Simulation summary

PBE0 run on ordered BaZr0.5Ti0.5O3 in P4/mmm, (110) in-plane biaxial strain of -1.5% finished: calculated energy band gap = 4.35 eV [lab value: unstrained BaZr0.5Ti0.5O3 (alloy, Pm-3m): band gap 3.3 eV (diffuse reflectance)]
GGA-PBEsol run on AsB3O6 in C2, +1% uniaxial strain parallel to [001] finished: calculated lowest direct band-gap energy E_dir = 4.925 eV